Simulation summary

crystal; space group; case; measured; method; remark; work function [eV]
lanthanum aluminum germanide (LaAlGe); I41md, No. 109; (1 1 0) surface plane, 7.6 Å thick; -; r²SCAN; -; 3.59
rock-salt indium arsenide(0 0 1) surface; Fm-3m, No. 225; 16.9 Å thick; InAs (zincblende, F-43m): work function = 4.55 eV; GGA-PBEsol; -; 4.58
titanium monosilicide (TiSi); Cmmm, No. 65; (1 0 0) surface plane, 9.0 Å thick; -; GGA-PBE; -; 3.83
Li3N-type sodium nitride(11-20) surface; -; 6.6 Å thick; -; GGA-PBEsol; doubtful; 2.90
collapsed tetragonal Ca122(1 0 1) surface; -; 11.0 Å thick; CaFe2As2 (122-type iron arsenide, I4/mmm): work function = 2.7 eV ((001) face, photoemission spectroscopy); GGA-PBEsol; doubtful; 4.63
Ga; Cmce; (010) surface, 3.9 Å film; Ga (Cmce): work function = 4.2 eV; PBE+D3(BJ); -; 4.04
full-Heusler InCo2Fe(1 1 0) surface; -; 6.2 Å thick; -; PW91; -; 4.38
PtHfSe3Te; Pm, No. 6; 2D slab, 2 ML; -; LDA; doubtful; 5.09